Simulation summary

crystal & space group & case & theory & remark & result & measured \\
\hline
RbAuCl4 & C2/c & - & r²SCAN+D3 & - & theoretical bandgap energy 2.18 eV & optical gap 2.37 eV (layered ABX4 type, monoclinic, powder absorption spectroscopy) \\
half-Heusler HfNiSn & F-43m & - & PBE+D3 & - & a 6.062 angstrom & a = 6.091 Å (powder XRD) \\
tetragonal LaC$_2$ & - & - & DFT (PBE) & - & a 3.950 angstrom; lattice constant c 6.575 angstrom & a = 3.934, c = 6.572 Å (diffraction) \\
Ba$_5$Ta$_4$O$_{15}$ & P$\bar{3}$m1, #164 & - & MS2 & - & a 5.783 angstrom; lattice constant c 11.827 angstrom & a = 5.789, c = 11.82 Å (298 K, diffraction) \\
Tl$_2$Ba$_2$CaCu$_2$O$_8$ & I4/mmm, #139 & - & DFT (PBE) & - & E$_f$ -1.50 eV atom⁻¹ & - \\
Pb$_7$O$_4$(BO$_3$)Br$_3$ & C2/c, #15 & - & BEEF-vdW & it relaxed far from the starting structure & mean atomic volume 23.8 A^3/atom & volume 21.17 Å³/atom (293 K, diffraction) \\
K2Au2SnS4 & P-1 & - & r²SCAN0 & - & theoretical bandgap energy 3.74 eV & band gap 2.78 eV \\
Ba2CoWO6 & Fm-3m & - & revPBE+D3 & - & E$_f$ -2.28 eV atom⁻¹ & - \\
B1 RbCl & - & - & B3LYP & - & polycrystalline shear modulus G 7.90 GPa; aggregate Young's modulus 20.0 GPa; orientation-averaged Poisson's ratio 0.264; stiffness matrix element C11 31.5 GPa; stiffness matrix element C12 5.4 GPa; stiffness matrix element C13 5.4 GPa & shear modulus 7.64 GPa (rock salt, 300 K, Hill average of single-crystal elastic constants, ultrasonic pulse), Young's modulus 21 GPa (cubic, polycrystal, 293 K), Poisson's ratio 0.297 (rock salt, 295 K, Hill average from single-crystal stiffnesses, ultrasonic pulse), C11 36.4 GPa (rocksalt), C12 6.2 GPa (single crystal, 300 K) \\
chalcopyrite-type ZnGeP$_2$ & - & - & DFT (r2SCAN) & of the electrons alone, at long wavelengths & index of refraction 3.25; birefringence δ 0.0400 & refractive index 3.09 (chalcopyrite), size of the birefringence 0.039 (single crystal, positive (ne > no)) \\
α-Ta5Si3 & I4/mcm & - & BEEF-vdW & - & a 6.550 angstrom; lattice constant c 11.931 angstrom & a = 9.862, c = 5.05 Å (W5Si3 type (D8m)) \\
L10 TiAl & - & - & r²SCAN+D4 & in its own antiferromagnetic order & net magnetic moment μ 0.00 Bohr magnetons per atom & - \\
rutile-type IrO$_2$ & - & - & PBE0 & - & E$_f$ -0.77 eV atom⁻¹ & formation enthalpy -249.4 kJ/mol, or -0.8616 eV/atom (tetragonal, 298 K) \\
B20 OsSi & - & - & revPBE+D3 & - & mean atomic volume 13.1 A^3/atom & volume 13.22 Å³/atom (diffraction) \\
orthorhombic YAlO$_3$ & - & - & revTPSS & - & polycrystalline shear modulus G 119 GPa; aggregate Young's modulus 297 GPa; orientation-averaged Poisson's ratio 0.251; stiffness matrix element C11 295 GPa; stiffness matrix element C12 128 GPa; stiffness matrix element C13 129 GPa & - \\
ScOs$_2$ & P6$_3$/mmc, #194 & - & DFT (r2SCAN) & - & E$_f$ -0.44 eV atom⁻¹ & - \\
Ni$_3$Sn$_4$ & C2/m, #12 & - & RPBE & - & E$_f$ -0.18 eV atom⁻¹ & formation enthalpy -168 kJ/mol (solution calorimetry in liquid tin) \\
monoclinic ZnWO$_4$ & - & - & DFT (r2SCAN) & - & a 4.678 angstrom; b 5.723 angstrom; lattice constant c 4.919 angstrom & a = 4.689 Å (single crystal, 293 K, single-crystal X-ray diffraction, on the paper's own axes) \\
CrC$_6$O$_6$ & Pnma, #62 & - & DFT (LDA) & - & a 11.081 angstrom; b 10.586 angstrom; lattice constant c 5.997 angstrom & a = 11.769, b = 11.092, c = 6.332 Å (diffraction, on the paper's own axes) \\
pyrochlore La$_2$Hf$_2$O$_7$ & - & - & r²SCAN0 & the highest of several & long-wavelength LO phonon frequency ω$_{LO}$ 669 cm^-1 & - \\
CsCeCdSe$_3$ & Cmcm, #63 & - & B3LYP & - & a 4.509 angstrom; b 16.520 angstrom; lattice constant c 11.768 angstrom & a = 4.388, b = 15.758, c = 11.424 Å (153 K, diffraction, on the paper's own axes) \\
LaAl & Cmcm, #63 & - & B3LYP & - & mean atomic volume 27.7 A^3/atom & - \\
chalcopyrite ZnGeAs$_2$ & - & - & BLYP & - & longitudinal velocity of sound 4.45 km/s; shear-wave speed 2.68 km/s; θ$_{Debye}$ 299 K & transverse speed of sound 2.73 km/s, Debye temperature 263 K (from elastic constants) \\
Ba$_2$Cu$_3$O$_4$Cl$_2$ & I4/mmm, #139 & - & r²SCANh & - & θ$_{Debye}$ 303 K & - \\
Bi6Cu3S10I & Pnma & - & vdW-DF-cx & - & mean atomic volume 23.3 A^3/atom & volume 23.98 Å³/atom (296 K, diffraction) \\
CuMnO$_2$ & C2/m, #12 & - & AM05 & in its own antiferromagnetic order & net magnetic moment μ 0.00 Bohr magnetons per atom & - \\
Na$_3$VB$_6$O$_{13}$ & P2$_1$2$_1$2$_1$, #19 & at the r2SCAN geometry & CAM-B3LYP & - & theoretical E$_g$^dir 8.44 eV & - \\
TbMnO3 & Pnma & - & r²SCAN+D4 & with HSE06's ε∞ & highest phonon frequency as q → 0 including the nonanalytic term 735 cm^-1 & - \\
cubic Gd$_2$O$_3$ & - & - & r²SCAN+D3 & - & mean atomic volume 15.6 A^3/atom & volume 15.80 Å³/atom (293 K, diffraction) \\
monoclinic Li$_2$ZrO$_3$ & - & - & DFT (r2SCAN) & - & a 5.371 angstrom; b 9.034 angstrom; lattice constant c 5.397 angstrom; lattice parameter β 112.03 ° & a = 5.422, b = 9.022, c = 5.419 Å (neutron powder diffraction, on the paper's own axes) \\
siderite (FeCO$_3$) & - & - & r²SCAN0 & - & a 4.667 angstrom; lattice constant c 15.294 angstrom & a = 4.689, c = 15.373 Å (siderite, calcite type) \\
CaSiN$_2$ & Pbca, #61 & - & B3LYP & - & a 5.180 angstrom; b 10.299 angstrom; lattice constant c 14.782 angstrom & a = 5.123, b = 10.207, c = 14.823 Å (150 K, X-ray diffraction, on the paper's own axes) \\